## TlCa3InTe4 (space group P-3m1), pH: 7
a Pourbaix diagram (r2SCAN, with tabulated energies of ions and oxides) results
energy above the Pourbaix hull at pH = 7 and E = 1.23 V: 3.56 eV atom⁻¹
atomic fraction lost to dissolution or gas evolution at pH 7 and 1.23 V (excluding O and H): 70 %
Pilling–Bedworth ratio for the O-containing solids formed at pH 7 and 1.23 V: 0.3